Task: estimate the PBE result for TaVO5 (Pmn21) (+0.8% (010) biaxial strain) (remark: without LO-TO splitting).
Answer: highest phonon wavenumber at q = 0 (without LO–TO splitting) 943 cm^-1

Q: What does PET-MAD-S 1.6 (machine-learned potential) give for Ru3Al (Immm) (remark: without LO-TO splitting)?
A: The highest phonon wavenumber at q = 0 (without LO–TO splitting) is 389 cm^-1.

Task: estimate the PBEsol result for SnGeSi4 (Imm2) ((001) biaxial strain, ε∥ = -2.25%, ε⊥ = 0) (remark: without LO-TO splitting).
Answer: highest phonon wavenumber at q = 0 (without LO–TO splitting) 488 cm^-1

Task: estimate the PBEsol+U result for zinc-blende ZnS (remark: without LO-TO splitting).
Answer: highest phonon wavenumber at q = 0 (without LO–TO splitting) 282 cm^-1
In experiments on it, the highest zone-centre phonon is 277 cm⁻¹ (Raman scattering at room temperature).

Task: estimate the rVV10 result for ordered W0.5Mo0.5Te2 (Pmmn) (+0.75% [001] uniaxial strain) (remark: without LO-TO splitting).
Answer: highest phonon wavenumber at q = 0 (without LO–TO splitting) 265 cm^-1

Task: estimate the PET-OMat-S (machine-learned potential) result for Ga5AlAs6 (Cm) (remark: without LO-TO splitting).
Answer: highest phonon wavenumber at q = 0 (without LO–TO splitting) 350 cm^-1

Q: What does LDA give for Ti3Al (Fm-3m) (remark: without LO-TO splitting)?
A: The highest phonon wavenumber at q = 0 (without LO–TO splitting) is 321 cm^-1.

Task: estimate the SevenNet-0+D3(BJ) (machine-learned potential) result for Cd3In2GeO8 (Cm) (remark: without LO-TO splitting).
Answer: highest phonon wavenumber at q = 0 (without LO–TO splitting) 710 cm^-1